Task: estimate the DFT-r2SCAN result for epsilon-iron monosilicide [P2₁3, #198] ((001) biaxial strain, ε = -0.8%).
Answer: calculated bandgap energy 0.28 eV
In the lab, unstrained FeSi (cubic B20, P213) shows a band gap of 0.07 eV (single crystal, infrared reflectivity).

Q: What does DFT-PBEsol give for PbSi3C2Ge2 [P3m1]?
A: The softest optical mode frequency at q = 0 (negative if unstable) is 48.96 cm⁻¹.

Q: What does MACE-MPA-0 (machine-learned potential) give for HfZrNi₂Sn₂ [R3m, #160] ((112̄0) biaxial strain, ε = +1.5%)?
A: The elastic strain energy is 6.260 meV/atom and the avg. in-plane stress (+ = tension) is 3.380 GPa.

Q: What does DFT-PBE give for Co2NiSi6 [P-3m1] (-1.2% uniaxial strain along [0001])?
A: The DOS near EF (about ±0.2 eV) is 0.235 states/eV per atom, the elastic strain energy is 1.697 meV/atom and the uniaxial stress (tension positive) is -3.071 GPa.